We ran MACE-MPA-0 (machine-learned potential) on Au3Cu3Sn5In [P3m1] and found that its atomic volume is 21.6 A^3/atom.

We ran DFT-PBEsol on hexagonal Na3Sb and found that its atomic volume is 29.0 A^3/atom. When it is measured, the volume is 29.48 Å³/atom (diffraction).

We ran DFT-PBEsol on GaAl2P3 [Cc] and found that its atomic volume is 20.4 A^3/atom.

When 1T-HfSe2 [P-3m1] (+1% biaxial strain in the (0001) plane) is calculated with MACE-MPA-0+D3(BJ) (machine-learned potential), the atomic volume is 24.3 A^3/atom.

We ran DFT-PBE on In2TeS [R-3m] and found that its atomic volume is 26.8 A^3/atom.

When In3SbS3 [R3c] is calculated with DFT-PBEsol, the atomic volume is 24.6 A^3/atom.

We ran DFT-PBE on PbSc2TiO6 [R32] (at 9 GPa) and found that its atomic volume is 12.2 A^3/atom.

When Ga4S3Te3 [Immm] is calculated with DFT-r2SCAN, the atomic volume is 22.3 A^3/atom.